{"formula": "D022-TiGa3", "sg": "I4/mmm", "case": "(100) surface, 7.6 Å film", "xc": "PBE", "mean NN distance [Å]": 2.709, "film thickness (nucleus to nucleus) [Å]": 5.975, "shortest interatomic distance d_min [Å]": 2.667}
{"formula": "ZrGeO4", "sg": "I-4m2, no. 119", "xc": "rigid-ion Morse (force field)", "remark": "doubtful: it relaxed to a cell whose proportions differ from the given one's by over 8%", "average volume per atom [Å³/atom]": 12.3, "measured": "ZrGeO4 (I41/a): volume 10.41 Å³/atom (diffraction)"}
{"formula": "AlIn2N3", "sg": "Cm, no. 8", "case": "neutral N monovacancy (site 3 of 6), 24-atom cell", "xc": "PBEsol", "theoretical maximum bandgap in the neighbourhood of the Fermi energy [eV]": 1.085, "theoretical ε(lowest unoccupied) − ε(highest occupied) [eV]": 0.000}
{"formula": "RhLi (11-20)", "sg": "P-6m2, no. 187", "case": "7.9 Å film", "xc": "MACE-MPA-0 (machine-learned potential)", "E_surf [J/m2]": 1.51}